{"formula": "C", "case": "sheet", "xc": "CHGNet 0.3.0 (machine-learned potential)", "remark": "without LO-TO splitting", "highest-frequency Γ mode without LO–TO splitting [cm^-1]": 1229}
{"formula": "BeLu2P2S", "sg": "P-6m2", "xc": "hybrid DFT (HSE06)", "calculated minimum direct band gap [eV]": 2.195}
{"formula": "Pb2HfTiS6", "sg": "Amm2", "xc": "DFT (PBEsol)", "electron band mass [mₑ]": 0.44}
{"formula": "Mo3Co2Ni", "sg": "Cmmm", "xc": "PET-OMat-S (machine-learned potential)", "remark": "without LO-TO splitting", "highest-frequency Γ mode without LO–TO splitting [cm^-1]": 237}
{"formula": "ordered Sn0.5Ge0.5N", "sg": "Ima2", "case": "(001)-plane biaxial strain: -0.75%", "xc": "PET-OMAD-S (machine-learned potential)", "mean atomic volume [Å³/atom]": 13.7}
{"formula": "ordered Hf0.5Zr0.5Sn0.5Si0.5O4", "sg": "Pmmm", "xc": "mBJ", "orientationally averaged effective hole mass (harmonic average) [mₑ]": 2.963}
{"formula": "FeBiGaO4", "sg": "Imma", "xc": "DFT (r2SCAN)", "maximum local spin moment [μB]": 3.650}
{"formula": "Hf2ZrNb3N6", "sg": "P3m1", "case": "-1% biaxial strain in the (0001) plane", "xc": "DFT (LDA)", "mean atomic volume [Å³/atom]": 10.7}
{"formula": "HfSnO4", "sg": "Cmmm", "case": "+1.2% [001] uniaxial strain", "xc": "PET-MAD-S 1.6+D3(BJ) (machine-learned potential)", "E(ε) − E(0) [meV atom⁻¹]": 1.811, "uniaxial tensile stress (negative in compression) [GPa]": 3.984}
{"formula": "CdTe", "sg": "P6_3/mmc", "xc": "RPBE", "E_form [eV per atom]": -0.27, "observed": "CdTe (F-43m): formation enthalpy -24.1 kcal/mol"}
{"formula": "Ga2AlN3", "sg": "P3m1", "case": "at 9 gigapascals", "xc": "DFT (PBEsol)", "electron band mass [mₑ]": 0.25}
{"formula": "chalcopyrite AgGaSe2", "sg": "I-42d", "xc": "DFT (PBEsol)", "remark": "without LO-TO splitting", "highest-frequency Γ mode without LO–TO splitting [cm^-1]": 236, "observed": "highest zone-centre phonon 252 cm⁻¹ (by infrared spectroscopy)"}
{"formula": "ordered Sc0.5Al0.5N", "sg": "P3m1", "xc": "hybrid DFT (HSE06)", "calculated bandgap energy [eV]": 4.35}
{"formula": "B33 HfPt", "xc": "PET-OMAD-S (machine-learned potential)", "mean atomic volume [Å³/atom]": 18.3, "observed": "HfPt (Pm-3m): volume 16.85 Å³/atom (diffraction)"}
{"formula": "ordered AlP0.5As0.5", "sg": "P-4m2", "xc": "HSE06@PBE", "calculated minimum direct band gap [eV]": 2.147}
{"formula": "CuCrO2", "sg": "C2/m", "case": "(001)-plane biaxial strain: -1%", "xc": "DFT (PBEsol)", "a-axis lattice constant [angstrom]": 4.881, "b-axis length [angstrom]": 2.929, "lattice parameter c [angstrom]": 5.991, "mass density [g/cm³]": 5.918, "⟨d_NN⟩ [angstrom]": 1.873, "shortest Cr–neighbor distance in the first coordination shell [angstrom]": 1.966}